DFT results

Formula & Space group & Case & Method & Remark & Computed band gap [eV] & experiment \\
\hline
ordered In₀.₅Ga₀.₅AlO₃ & R32 & - & HSE06@PBE & - & 4.33 & - \\
Li4Cu2AgAl & R-3m & (11-20) surface, 10.6 Å film & GGA-PBEsol & - & 0.00 & - \\
ScGeSbTe3Se & Pm & - & HSE & doubtful: the step to a band edge, which was taken from another method's bands, may not hold here & 0.31 & - \\
magnesium metavanadate & C2/m, monoclinic & (010) surface plane, 3.5 Å film & LAK & - & 2.80 & - \\
GeCr$_2$SiSe$_6$ & R3, rhombohedral & nanosheet, 2 layers & HSEsol & - & 1.52 & - \\
MnFe & P4/mmm & (110) surface, 10.3 Å film & GGA-PBEsol & doubtful & 0.00 & - \\
Y$_2$ScInN$_4$ & C2/m, monoclinic & - & r²SCAN & - & 1.33 & - \\
nickel & Fm$\bar{3}$m, cubic & (110) surface plane, 9.8 Å film & GGA-PBE & - & 0.00 & bulk Ni (Fm-3m): band gap 0 eV (a metal, no gap) \\
Sn$_3$Ag$_4$In$_5$ & Cm, monoclinic & - & r²SCAN & - & 0.00 & - \\
BiI3-type vanadium tribromide & - & nanosheet, 1 layer & HSE & - & 2.50 & - \\
HfTiO4 & Pc & (010) surface, 4.7 Å film & HSE & - & 5.51 & HfTiO4 (orthorhombic, Pbcn): optical gap 3.42 eV (film, annealed, indirect allowed transition, XPS Hf:Ti 0.38:0.62, optical absorption) \\
TiZnTe₄ & P2/m, #10 & - & r2SCAN+SOC & - & 0.00 & - \\